First-principles data

1. KFeCl3 (Pnma): r2SCAN+U+rVV10 largest atomic moment 3.57 μB, magnetisation 0.00 T, lead of parallel spins over the best other order -1 meV per magnetic atom [lab value: ordered moment = 4.1 μB (for Fe, 4.2 K, neutron powder diffraction)]
2. SrCrO2 (Cmcm): r2SCAN+U+rVV10 largest atomic moment 2.65 μB, magnetisation 0.00 T, lead of parallel spins over the best other order -439 meV per magnetic atom
3. SrCrP (P4/nmm): r2SCAN largest atomic moment 3.52 μB, magnetisation 0.00 T, size of the spin polarisation at Fermi level 0.0 %, lead of parallel spins over the best other order -521 meV per magnetic atom
4. CuVO3 (Cmcm): r2SCAN+U largest atomic moment 0.74 μB, magnetisation 0.00 T, lead of parallel spins over the best other order -2 meV per magnetic atom
5. Cs3Cr2H3F6 (Cm): r2SCAN+rVV10 largest atomic moment 2.20 μB, magnetisation 0.00 T, lead of parallel spins over the best other order -122 meV per magnetic atom
6. EuRe2Ru2B4 (P-4): PBE largest atomic moment 6.54 μB, magnetisation 0.00 T, size of the spin polarisation at Fermi level 0.0 %, lead of parallel spins over the best other order -6 meV per magnetic atom
7. VCoP (Pnma): PBE largest atomic moment 0.34 μB, magnetisation 0.00 T, size of the spin polarisation at Fermi level 0.0 %, lead of parallel spins over the best other order -2 meV per magnetic atom
8. Mg2ScRuO6 (P1): r2SCAN largest atomic moment 1.59 μB, magnetisation 0.00 T, lead of parallel spins over the best other order -20 meV per magnetic atom
9. double perovskite Ba2YMoO6: r2SCAN largest atomic moment 0.52 μB, magnetisation 0.08 T, size of the spin polarisation at Fermi level 100 %, lead of parallel spins over the best other order 24 meV per magnetic atom
10. PtTiF6 (R-3): r2SCAN largest atomic moment 1.33 μB, magnetisation 0.00 T, lead of parallel spins over the best other order -13 meV per magnetic atom
11. ZrTiAgZn (F-43m): r2SCAN largest atomic moment 1.21 μB, magnetisation 0.00 T, size of the spin polarisation at Fermi level 0.0 %, lead of parallel spins over the best other order -19 meV per magnetic atom
12. MnWBr5 (C2221): r2SCAN+U+rVV10 largest atomic moment 4.50 μB, magnetisation 0.45 T
13. CmB2C2 (P4/mbm): r2SCAN largest atomic moment 6.62 μB, magnetisation 0.00 T, size of the spin polarisation at Fermi level 0.0 %, lead of parallel spins over the best other order -25 meV per magnetic atom
14. LiNi2SbO6 (R3): r2SCAN largest atomic moment 1.63 μB, magnetisation 0.00 T, lead of parallel spins over the best other order -2 meV per magnetic atom
15. BaTc2As2 (I4/mmm): r2SCAN (remark: the magnetic order is undecided) largest atomic moment 0.78 μB, magnetisation 0.18 T, size of the spin polarisation at Fermi level 6 %, lead of parallel spins over the best other order 1 meV per magnetic atom
16. BeAuF5 (C2/c): r2SCAN+rVV10 (remark: the magnetic order is undecided) largest atomic moment 0.60 μB, magnetisation 0.00 T, size of the spin polarisation at Fermi level 0.0 %, lead of parallel spins over the best other order 0.0 meV per magnetic atom
17. Th3PaO8 (Cmmm): r2SCAN largest atomic moment 0.73 μB, magnetisation 0.00 T, lead of parallel spins over the best other order -17 meV per magnetic atom
18. K2NaCuF6 elpasolite: r2SCAN largest atomic moment 1.22 μB, magnetisation 0.00 T, lead of parallel spins over the best other order -3 meV per magnetic atom
19. MnThF8 (Amm2): r2SCAN largest atomic moment 2.30 μB, magnetisation 0.00 T, lead of parallel spins over the best other order -12 meV per magnetic atom
20. Ni5V2O10F2 (P1): r2SCAN+rVV10 largest atomic moment 1.63 μB, magnetisation 0.00 T, lead of parallel spins over the best other order -16.7 meV per magnetic atom
21. CaPbFe2O5 (Amm2): r2SCAN largest atomic moment 3.57 μB, magnetisation 0.00 T, lead of parallel spins over the best other order -359 meV per magnetic atom
22. Cu2(AsO4)Cl (P21/m): r2SCAN largest atomic moment 0.68 μB
23. iron tetrafluoride (P-1): PBE largest atomic moment 3.73 μB, magnetisation 0.00 T, lead of parallel spins over the best other order -64 meV per magnetic atom
24. ordered Rb0.5K0.5PdF3 (P4/mmm): r2SCAN largest atomic moment 1.21 μB, magnetisation 0.00 T, lead of parallel spins over the best other order -379 meV per magnetic atom
25. K2BaCrAs2 (C2/m): r2SCAN largest atomic moment 3.52 μB, magnetisation 0.24 T, size of the spin polarisation at Fermi level 100 %, lead of parallel spins over the best other order 18.9 meV per magnetic atom
26. NaMnTe2 (I212121): r2SCAN largest atomic moment 4.03 μB, magnetisation 0.00 T, lead of parallel spins over the best other order -2 meV per magnetic atom
27. CuCr2Se2SCl (P41): r2SCAN largest atomic moment 2.86 μB, magnetisation 0.52 T, lead of parallel spins over the best other order 15 meV per magnetic atom
28. Rb3Mn4F12 (Im-3m): r2SCAN largest atomic moment 4.06 μB, magnetisation 0.78 T, size of the spin polarisation at Fermi level 100 %, lead of parallel spins over the best other order 12 meV per magnetic atom
29. Bi2CuO4 (I4cm): r2SCAN largest atomic moment 0.60 μB, magnetisation 0.00 T, lead of parallel spins over the best other order -51 meV per magnetic atom [lab value: Bi2CuO4 (P4/ncc): ordered moment = 0.85 μB (for Cu, by neutron diffraction)]
30. TiVTe (F-43m): PBE largest atomic moment 1.70 μB, magnetisation 0.57 T, size of the spin polarisation at Fermi level 99 %, lead of parallel spins over the best other order 40 meV per magnetic atom
31. monoclinic Gd2O3 (C2/m): r2SCAN (remark: the magnetic order is undecided) largest atomic moment 6.85 μB, magnetisation 0.00 T, lead of parallel spins over the best other order -4.2 meV per magnetic atom
32. GdRe2SiC (Cmcm): r2SCAN largest atomic moment 7.01 μB, magnetisation 0.00 T, size of the spin polarisation at Fermi level 0.0 %, lead of parallel spins over the best other order -7 meV per magnetic atom